Simulation summary

monoclinic PbHgMo$_4$ (No. 12), under 3 GPa pressure | GGA-PBEsol | calculated energy band gap: 0.00 eV
monoclinic ordered Sn$_{0.2}$Ge$_{0.8}$Se (No. 8) | AM05 (remark: doubtful: it includes the strain energy of another functional's geometry) | ΔE$_f$: -0.25 eV/atom
monoclinic BiAg$_2$PS$_4$ (No. 12) | PET-OMat-S+D3(BJ) (machine-learned potential) | lowest ω$_{opt}$(Γ) (< 0 if imaginary): -260.1 cm-1
rhombohedral MgB$_2$SnO$_6$ (No. 148) | GGA-PBE | CBM effective mass: 0.68 m₀
PtNi3GeSi3 (Pm), +1.6% biaxial strain in the (001) plane | rVV10 | atomic volume: 14.0 Å3/atom
trigonal Sn$_2$VS$_3$Se$_3$ (No. 156) | PBE+D3(BJ) | magnetic moment: 0.12 μB/atom
cubic HgMgF$_3$ (No. 221) | GGA-PBEsol | ΔE$_f$: -2.42 eV/atom
trigonal AlInScN$_3$ (No. 156) | PET-OMAD-S (machine-learned potential) | modulus of rigidity (Hill average): 120.0 GPa | isotropic Young's modulus in the Voigt–Reuss–Hill (VRH) scheme: 302.3 GPa | elastic stiffness constant C$_{11}$: 388.8 GPa | elastic stiffness constant C$_{12}$: 135.8 GPa | elastic stiffness constant C$_{13}$: 101.9 GPa | elastic stiffness constant C$_{33}$: 432.0 GPa
rhombohedral SnMgN$_2$ (No. 160), +3% axial strain in the [0001] direction | GGA-PBE | atomic volume: 14.8 Å3/atom
rhombohedral AlInCdO$_4$ (No. 160), under uniaxial strain of -1.5% in the [0001] direction, other dimensions fixed | GGA-PBEsol (remark: without LO-TO splitting) | maximum zone-center phonon frequency (no LO-TO splitting): 700 cm-1
cubic Laves phase Fe$_2$Sc | GGA-PBEsol | atomic volume: 13.3 Å3/atom; vs experiment: volume 14.53 Å³/atom (diffraction)
PdNiSi2 (P21/m), +1% biaxial strain in the (001) plane, other dimensions held | WC | DOS near E$_F$ (about ±0.2 eV): 0.323 states/eV per atom
trigonal Mg$_3$Sb$_2$ (No. 164), biaxial ε$_∥$ = -0.75%, (0001) plane | GGA-PBEsol | E$_{strained}$ − E$_{unstrained}$: 0.941 meV atom⁻¹ | avg. in-plane stress (+ = tension): -0.791 GPa
tetragonal HfSiSe (No. 129) | PET-OMAD-S (machine-learned potential) (remark: doubtful: it includes the strain energy of another functional's geometry) | ΔE$_f$: -1.09 eV/atom
α-cristobalite GeO$_2$ (No. 92) | GGA-PBEsol | energy difference ΔE with respect to the I-4m2 phase: -8.86 meV atom⁻¹
tetragonal LuSi$_2$NbO$_8$ (No. 119), biaxial ε$_∥$ = -3%, (001) plane | GGA-PBE | E$_{strained}$ − E$_{unstrained}$: 23.71 meV atom⁻¹ | avg. in-plane stress (+ = tension): -12.03 GPa
rhombohedral RhF$_3$ (No. 167) | GGA-PBE | directional harmonic mean hole mass ⟨1/m$_h$*⟩⁻¹: 2.704 m₀
rhombohedral Bi$_2$S$_3$ (No. 166) | GW (G0W0@PBE) | calculated energy band gap: 0.86 eV; vs experiment: Bi2S3 (phase not stated): band gap 1.3 eV (direct, approximate)
Y3Sc2AlN6 (Cm), +1.6% biaxial strain in the (100) plane, other dimensions held | MACE-MPA-0 (machine-learned potential) | E$_{strained}$ − E$_{unstrained}$: 8.679 meV atom⁻¹ | avg. in-plane stress (+ = tension): 6.267 GPa
cubic SnK$_2$Br$_6$ (No. 225), +1.5% biaxial (001) strain at constant perpendicular cell length | GGA-PBEsol | calculated energy band gap: 1.10 eV
orthorhombic ordered Cd$_{0.8}$Hg$_{0.2}$Se$_{0.4}$Te$_{0.6}$ (No. 44), +1% biaxial (100) strain at constant perpendicular cell length | GGA-PBE | E$_{strained}$ − E$_{unstrained}$: 1.796 meV atom⁻¹ | avg. in-plane stress (+ = tension): 0.814 GPa
ZrO2 (P42/nmc), +1% uniaxial strain along [110] | GGA-PBE | lowest ω$_{opt}$(Γ) (< 0 if imaginary): 61.02 cm-1
rhombohedral ordered Sn$_{0.25}$Ge$_{0.125}$Si$_{0.625}$ (No. 160), biaxial ε$_∥$ = +1%, (100) plane | GGA-PBEsol | atomic volume: 24.0 Å3/atom
hexagonal-diamond Ge (No. 194), biaxial ε$_∥$ = +1.2%, (0001) plane | Tersoff (force field) | E$_{strained}$ − E$_{unstrained}$: 3.665 meV atom⁻¹ | avg. in-plane stress (+ = tension): 2.116 GPa